Simulation summary

compound & space group & case & experimental value & theory & remark & result \\
\hline
monoclinic Si & C2/m & uniaxial strain ∥ [100]: +1.2% & unstrained Si (cubic, Fd-3m): density = 2.328 g/cm³ (300 K) & GGA-PBEsol & - & lattice constant a 13.96 Å; lattice constant b 3.839 Å; lattice constant c 6.304 Å; density 2.224 g/cm³; mean distance to the nearest neighbour 2.339 Å; shortest distance from Si to its first shell of neighbours 2.314 Å \\
AuCu3-type In$_3$Sc & - & - & volume = 22.18 Å³/atom (diffraction) & r²SCAN & - & volume 23 Å³/atom \\
cubic SnN & Fm$\bar{3}$m & - & - & GGA-PBEsol & - & bulk modulus 146 GPa \\
CoPtGeSi & Pm & - & - & GGA-PBE & - & formation energy -0.5 eV/atom \\
tetragonal NiCoIrSi$_6$ & I4mm & - & - & GGA-PBE & - & formation energy -0.5 eV/atom \\
tetragonal MoO$_2$Se & P4/mmm & - & - & revPBE & - & volume 19 Å³/atom \\
orthorhombic ZrS$_2$ & Pca2$_1$ & - & - & r²SCAN & - & volume 20 Å³/atom \\
Ta5NbN6 & Cm & - & - & SCAN & - & calculated band gap 0.0 eV \\
rhombohedral Ni$_4$Ti$_3$ & R$\bar{3}$ & sheared by +3.38% between the [11$\bar{2}$0] and [1$\bar{1}$00] axes & - & PET-OMAD-S (machine-learned potential) & - & energy relative to the unstrained cell 1.779 meV/atom; shear stress 1.331 GPa \\
monoclinic Cr$_2$Ag$_3$NaO$_6$ & Pc & - & - & r²SCAN & - & largest spin moment on one atom 2.680 μB \\
rock-salt TaC & Fm-3m & at 7.5 GPa & - & GGA-PBE & without LO-TO splitting & highest zone-center phonon 564 cm-1 \\
trigonal Zn$_6$Cd$_2$S$_7$Se & P3m1 & - & - & HSE06@PBE & - & calculated smallest direct gap 2.372 eV \\
beta-Nb$_2$N & - & (0001) in-plane biaxial strain of +1.2% & - & GGA-PBEsol & - & volume 13 Å³/atom \\
tetragonal GeSiO$_4$ & I$\bar{4}$ & (110) in-plane biaxial strain of +2.4% & - & revTPSS & - & calculated band gap 5.1 eV \\
Ti5Mo2C3N4 & Cm & -3% biaxial strain in the (001) plane & - & MACE-MPA-0 (machine-learned potential) & - & volume 10 Å³/atom \\
orthorhombic SnSi$_2$O$_6$ & C222 & - & - & r²SCAN+SOC & - & volume 16 Å³/atom \\
monoclinic VTaO$_5$ & Pm & - & VTaO5 (Pnma): volume = 16.19 Å³/atom (diffraction) & vdW-DF-C09 & - & volume 12 Å³/atom \\
Pd2NiCd & Pmm2 & on the lattice of Pd2NiZn & - & LDA & - & magnetic moment 0.1 μB/atom \\
monoclinic MnI$_2$ & C2/m & - & MnI2 (P-3m1): formation enthalpy = -58 kcal/mol (298 K) & LDA & doubtful: it includes the strain energy of another functional's geometry & formation energy -0.5 eV/atom \\
tetragonal MnTiSr$_2$O$_6$ & P4/mmm & P4/mmm ordered phase, 67% dissimilar pairs & - & LDA & - & magnetic moment 0.3 μB/atom \\
cubic Zr$_2$LaKO$_6$ & Fm$\bar{3}$m & - & - & GGA-PBE & doubtful & electron effective mass 2.96 m_e \\
orthorhombic Mo$_2$WNbSe$_8$ & Imm2 & (010) in-plane biaxial strain of +1.5% & - & PBE+D3(BJ) & doubtful & density of states within about 0.4 eV of the Fermi level 0.255 states/eV per atom \\
tetragonal Li$_6$SiWTe$_8$ & P$\bar{4}$2m & (001) in-plane biaxial strain of -0.8% & - & GGA-PBE & - & energy relative to the unstrained cell 0.261 meV/atom; mean in-plane stress, positive in tension -0.144 GPa \\
BiSnSbTe$_4$ & - & 2D sheet, uniaxial strain ε$_{yy}$ = +3%, y in-plane and ⊥ shortest lattice vector & - & GGA-PBEsol & - & ionization potential 5.1 eV \\